{"compound": "Pt6MoNb", "space_group": "P-6m2, #187", "method": "SevenNet-0 (machine-learned potential)", "shear modulus (Hill average) [GPa]": 49.31, "Young's modulus (Hill average) [GPa]": 138.5, "elastic constant C11 [GPa]": 304.6, "elastic constant C12 [GPa]": 210.5, "elastic constant C13 [GPa]": 204.5, "elastic constant C33 [GPa]": 321.6}
{"compound": "NiZn3", "space_group": "Pm-3m", "system": "on the lattice of NiPt3", "method": "PET-OMat-S (machine-learned potential)", "shear modulus (Hill average) [GPa]": 22.86, "Young's modulus (Hill average) [GPa]": 61.85, "elastic constant C11 [GPa]": 82.26, "elastic constant C12 [GPa]": 63.72, "elastic constant C44 [GPa]": 41.15, "Poisson's ratio (Hill average)": 0.352}
{"compound": "O3-NaCoO2", "space_group": "R-3m", "method": "MACE-MPA-0+D3(BJ) (machine-learned potential)", "shear modulus (Hill average) [GPa]": 62.29, "Young's modulus (Hill average) [GPa]": 156.6, "elastic constant C11 [GPa]": 221.0, "elastic constant C12 [GPa]": 81.92, "elastic constant C13 [GPa]": 59.46, "elastic constant C33 [GPa]": 148.2}
{"compound": "cubic perovskite cesium calcium fluoride", "space_group": "Pm-3m, #221", "method": "GGA-PBEsol", "shear modulus (Hill average) [GPa]": 29.46, "Young's modulus (Hill average) [GPa]": 74.77, "elastic constant C11 [GPa]": 109.0, "elastic constant C12 [GPa]": 26.47, "elastic constant C44 [GPa]": 23.45, "experiment": "shear modulus = 30.6 GPa (Voigt average of measured elastic constants), C11 = 102 GPa, C12 = 25.3 GPa, C44 = 25.5 GPa"}
{"compound": "4H-silicon", "method": "DFT-LDA", "shear modulus (Hill average) [GPa]": 65.10, "Young's modulus (Hill average) [GPa]": 159.6, "elastic constant C11 [GPa]": 192.8, "elastic constant C12 [GPa]": 56.25, "elastic constant C13 [GPa]": 40.44, "experiment": "Si (Fd-3m): shear modulus = 68.1 GPa (treated as isotropic solid), Young's modulus = 160 GPa (298 K)"}
{"compound": "Bi3Te2Se", "space_group": "P3m1", "method": "PET-OMat-S+D3(BJ) (machine-learned potential)", "shear modulus (Hill average) [GPa]": 16.09, "Young's modulus (Hill average) [GPa]": 42.36, "elastic constant C11 [GPa]": 65.04, "elastic constant C12 [GPa]": 27.31, "elastic constant C13 [GPa]": 29.63, "elastic constant C33 [GPa]": 46.31}
{"compound": "cobalt(II) fluoride (CoF2)", "space_group": "P42/mnm, #136", "system": "with the lattice vectors of MnF2", "method": "GGA-PBEsol", "shear modulus (Hill average) [GPa]": 23.28, "Young's modulus (Hill average) [GPa]": 61.40, "largest spin moment on one atom [μB]": 2.549, "Poisson's ratio (Hill average)": 0.319, "longitudinal speed of sound in a polycrystal [km/s]": 4.579, "experiment": "unstrained CoF2 (P42/mnm): shear modulus = 39.2 GPa (single crystal, Voigt-Reuss-Hill average of measured single-crystal constants); unstrained CoF2 (rutile, P42/mnm): ordered moment = 2.57 μB (powder, for Co, neutron diffraction), Poisson's ratio = 0.347 (298 K, Hill average from single-crystal elastic constants, ultrasonic pulse), longitudinal speed of sound = 5.916 km/s (298 K, isotropic Hill average from single-crystal elastic constants, ultrasonic pulse)"}
{"compound": "AlIn2Sb3", "space_group": "I-4m2, #119", "method": "GGA-PBE", "remark": "doubtful", "shear modulus (Hill average) [GPa]": 20.64, "Young's modulus (Hill average) [GPa]": 52.71, "elastic constant C11 [GPa]": 69.80, "elastic constant C12 [GPa]": 20.41, "elastic constant C13 [GPa]": 28.97, "elastic constant C33 [GPa]": 58.28}
{"compound": "TiSiC2", "space_group": "P63mc, #186", "method": "PET-OMat-S (machine-learned potential)", "shear modulus (Hill average) [GPa]": 75.07, "Young's modulus (Hill average) [GPa]": 196.8, "elastic constant C11 [GPa]": 317.4, "elastic constant C12 [GPa]": 109.2, "elastic constant C13 [GPa]": 90.05, "elastic constant C33 [GPa]": 343.9}
{"compound": "AlCo4Si", "space_group": "P-6m2, #187", "method": "SevenNet-0 (machine-learned potential)", "shear modulus (Hill average) [GPa]": 61.19, "Young's modulus (Hill average) [GPa]": 165.7, "elastic constant C11 [GPa]": 290.1, "elastic constant C12 [GPa]": 170.2, "elastic constant C13 [GPa]": 92.58, "elastic constant C33 [GPa]": 410.6}
{"compound": "zinc blende SiGe", "method": "r2SCAN meta-GGA", "shear modulus (Hill average) [GPa]": 63.73, "Young's modulus (Hill average) [GPa]": 153.3, "elastic constant C11 [GPa]": 150.1, "elastic constant C12 [GPa]": 54.03, "elastic constant C44 [GPa]": 76.99}
{"compound": "AlGa2Fe9", "space_group": "I4/mmm, #139", "method": "PET-OMat-S (machine-learned potential)", "shear modulus (Hill average) [GPa]": 42.03, "Young's modulus (Hill average) [GPa]": 112.3, "elastic constant C11 [GPa]": 239.4, "elastic constant C12 [GPa]": -7.31, "elastic constant C13 [GPa]": 111.7, "elastic constant C33 [GPa]": 115.6}
{"compound": "B3PAsSb", "space_group": "P3m1, #156", "method": "MACE-MPA-0 (machine-learned potential)", "shear modulus (Hill average) [GPa]": 63.63, "Young's modulus (Hill average) [GPa]": 166.5, "elastic constant C11 [GPa]": 230.3, "elastic constant C12 [GPa]": 97.55, "elastic constant C13 [GPa]": 92.75, "elastic constant C33 [GPa]": 281.7}
{"compound": "AlGaInP3", "space_group": "Imm2, #44", "method": "PET-OMAD-S (machine-learned potential)", "shear modulus (Hill average) [GPa]": 36.37, "Young's modulus (Hill average) [GPa]": 93.85}
{"compound": "NbTaHfC3", "space_group": "P3m1, #156", "method": "MACE-MPA-0 (machine-learned potential)", "shear modulus (Hill average) [GPa]": 208.6, "Young's modulus (Hill average) [GPa]": 517.2, "elastic constant C11 [GPa]": 593.5, "elastic constant C12 [GPa]": 181.8, "elastic constant C13 [GPa]": 209.6, "elastic constant C33 [GPa]": 590.9}
{"compound": "GaIn2Sb3", "space_group": "Imm2, #44", "method": "GGA-PBEsol", "shear modulus (Hill average) [GPa]": 22.89, "Young's modulus (Hill average) [GPa]": 58.77, "Poisson's ratio (Hill average)": 0.284, "Vickers hardness (empirical estimate) [GPa]": 3.457, "longitudinal speed of sound in a polycrystal [km/s]": 3.660, "transverse speed of sound in a polycrystal [km/s]": 2.012}